Simulation summary

We ran MACE-MPA-0 (machine-learned potential) on Fe3RhPt2 (space group P3m1) and found that its formation enthalpy is 0.0 eV/atom.

We ran BEEF-vdW on W2Mo2S5Te3 (space group P3m1) and found that its formation enthalpy is -0.5 eV/atom.

When Au2CuAlTe4 (space group Aem2) is calculated with PET-OMat-S (machine-learned potential), the formation enthalpy is -0.2 eV/atom.

When HgMgSeTe (space group P-4m2) is calculated with LAK (remark: doubtful: it includes the strain energy of another functional's geometry), the formation enthalpy is -0.6 eV/atom.

We ran AM05 on AgHg2InS4 (space group Cm) and found that its formation enthalpy is -0.3 eV/atom.

When Al2BN2Sb (space group P3m1) is calculated with rSCAN (remark: doubtful: it includes the strain energy of another functional's geometry), the formation enthalpy is -0.6 eV/atom.

When ZrRuSi (space group P21/m) is calculated with PET-MAD-S 1.6 (machine-learned potential), the formation enthalpy is -0.9 eV/atom.

When Nb2PtPd3 (space group Pmm2) is calculated with DFT-HSE06 (remark: doubtful: it includes the strain energy of another functional's geometry), the formation enthalpy is -0.6 eV/atom.

We ran DFT-HSE06 on YC (space group F-43m) and found that its formation enthalpy is 0.6 eV/atom.

We ran PET-OMat-S (machine-learned potential) on Zn2Y (space group Fd-3m) and found that its formation enthalpy is -0.4 eV/atom. When Zn2Y (Imma) is measured, the formation enthalpy is -143.8 kJ/mol, or -0.4968 eV/atom (powder, 298 K, zinc vapour pressure by dew point).

When PuBi (space group Fm-3m) is calculated with DFT-r2SCAN, the formation enthalpy is -0.8 eV/atom. As measured, it has a formation enthalpy of -117 kJ/mol (298 K).

We ran DFT-HSE06 on Sc4PdAg3 (space group P4/mmm) and found that its formation enthalpy is -0.5 eV/atom.

When Sb4S2Se3Te (space group Pm) is calculated with r2SCAN+D3(BJ), the formation enthalpy is -0.2 eV/atom.

We ran DFT-HSE06 on MgCdSeTe (space group R3m) and found that its formation enthalpy is -0.9 eV/atom.

We ran DFT (LDA) on Mg4IrPtIn2 (space group P-6m2) and found that its formation enthalpy is -0.5 eV/atom.

When La2CoN3 (space group Immm) is calculated with DFT-PBEsol, the formation enthalpy is -1.0 eV/atom.